We ran MACE-MPA-0 (machine-learned potential) on MoNbN2 (P3m1) (at 10 GPa) and found that its volume is 11.9 Å³ per atom.

We ran PBE+D3(BJ) on Zn$_2$STe (P3m1) and found that its volume is 23.8 Å³ per atom.

When In$_2$Ga$_2$SSe$_3$ (P3m1) (+3% biaxial strain in the (0001) plane) is calculated with PET-OMat-S+D3(BJ) (machine-learned potential), the volume is 27.3 Å³ per atom.

When cubic vacancy-ordered double perovskite rubidium hexaiodostannate(IV) (+1.2% biaxial strain in the (001) plane) is calculated with PET-MAD-S 1.6 (machine-learned potential), the volume is 43.7 Å³ per atom. As measured, unstrained Rb2SnI6 (Fm-3m) has a volume of 43.36 Å³/atom (diffraction).

When Nb$_2$Ta$_3$Ru$_3$ (R-3m) is calculated with PBE, the volume is 16.8 Å³ per atom.

When wurtzite gallium mononitride (P6$_3$mc) is calculated with SevenNet-0 (machine-learned potential), the volume is 11.7 Å³ per atom. Experimentally, it has a volume of 11.52 Å³/atom (diffraction).

We ran PBEsol on LiMg$_2$Pt (Fm-3m) (+0.5% biaxial strain in the (001) plane) and found that its volume is 16.2 Å³ per atom.

We ran PBE+U on GdFeCo3B (P6/mmm) and found that its volume is 12.7 Å³ per atom.

When Sc$_4$In$_3$N$_7$ (R3m) is calculated with WC, the volume is 11.9 Å³ per atom.

We ran PET-MAD-S 1.6 (machine-learned potential) on alpha-dilithium oxide (+2.4% biaxial strain in the (110) plane) and found that its volume is 8.3 Å³ per atom. In experiments on unstrained Li2O (Fm-3m), the volume is 8.22 Å³/atom (diffraction).

We ran PET-OMAD-S (machine-learned potential) on CdZnS$_2$ (Pmn2$_1$) and found that its volume is 21.8 Å³ per atom.

We ran SevenNet-0 (machine-learned potential) on In$_6$Se$_7$ (P2$_1$/m) (+2% uniaxial strain along [100]) and found that its volume is 27.3 Å³ per atom. As measured, unstrained In6Se7 (P21) has a volume of 25.55 Å³/atom (diffraction).